Simulation summary

Calculations on Ti2Si3C5 (space group R3m) with DFT (PBE) yield a cell volume per atom of 11.6 Å³/atom.
Calculations on ordered W0.75Mo0.25O3 (space group Pmmm) with DFT (PBE) yield a cell volume per atom of 14.0 Å³/atom.
With DFT (PBE), we obtain for PdTe2 (space group P-3m1) (remark: without LO-TO splitting) a highest-frequency Γ mode without LO–TO splitting of 180 cm^-1.
With PET-OMAD-S+D3(BJ) (machine-learned potential), we obtain for PbCsBr2I (space group Amm2) (+1.5% uniaxial deformation along [100]) a ΔE vs. the undeformed cell of 1.129 meV/atom and an axial stress under uniaxial loading (tensile positive) of 0.575 GPa.
With EAM (force field), we obtain for AgMo (space group R-3m) (remark: without LO-TO splitting) a highest-frequency Γ mode without LO–TO splitting of 191 cm^-1.
With DFT-LDA, we obtain for MnVRbO6 (space group Imma) a cell parameter a of 6.719 Å, a unit cell dimension b of 6.891 Å, a unit-cell parameter c of 9.619 Å, a ρ of 4.286 g/cc, an average nearest-neighbour interatomic distance of 1.923 Å and a shortest center-to-vertex distance in the Mn coordination polyhedron of 1.774 Å.
Calculations on MoSeTe (space group P-6m2) (-2.25% biaxial strain in the (0001) plane) with SevenNet-0+D3(BJ) (machine-learned potential) yield a cell volume per atom of 21.6 Å³/atom.
Calculations on willemite-II silicon nitride (space group I-43d) ((111) plane strained biaxially by -1.2%) with DFT (PBEsol) yield a cell parameter a of 6.417 Å, a ρ of 3.527 g/cc, an average nearest-neighbour interatomic distance of 1.734 Å, a shortest center-to-vertex distance in the N coordination polyhedron of 1.732 Å, a longest center-to-vertex distance in the N coordination polyhedron of 1.743 Å and an out-of-plane strain normal to (111) of 0.556 %. In experiments on unstrained Si3N4 (hexagonal), the density is 3180 kg/m³.
Calculations on MnCo3Fe4 (space group Cmmm) with DFT (PBEsol) (remark: doubtful: it includes the strain energy of another functional's geometry) yield a formation enthalpy of 0.04 eV per atom.
Calculations on 4H-ZnS (space group P63mc) (+2.4% biaxial strain in the (0001) plane) with DFT (PBE) (remark: without LO-TO splitting) yield a highest-frequency Γ mode without LO–TO splitting of 317 cm^-1. As measured, unstrained ZnS (F-43m) has a highest zone-centre phonon of 277 cm⁻¹ (Raman scattering at room temperature).
With bond-order (force field), we obtain for ordered Cd0.2Zn0.8Te (space group I-4m2) ((001) plane strained biaxially by +0.5%) a cell volume per atom of 28.7 Å³/atom.
With DFT (PBE), we obtain for Pt2VZrSi2 (space group Pmn21) (non-spin-polarized) a cell parameter a of 3.844 Å, a unit cell dimension b of 6.464 Å, a unit-cell parameter c of 7.444 Å, a ρ of 10.57 g/cc and an average nearest-neighbour interatomic distance of 2.501 Å.
Calculations on ZrHf2SiSe8 (space group Cm) with DFT-LDA (remark: doubtful: it includes the strain energy of another functional's geometry) yield a formation enthalpy of -0.87 eV per atom.
With DFT (PBEsol), we obtain for K2GaBO4 (space group F-43m) a computed electronic band gap of 3.38 eV.
Calculations on Ti4HfC2N3 (space group Imm2) ((001) plane strained biaxially by -1%) with PET-OMat-S (machine-learned potential) yield a ΔE vs. the undeformed cell of 3.632 meV/atom and a mean biaxial stress (tension positive) of -5.713 GPa.
Calculations on Pd2Pt4Si3 (space group Amm2) (+2.25% [010]/[100] shear strain) with rev-vdW-DF2 yield a DOS within ~0.2 eV of E_F of 0.231 states/eV per atom.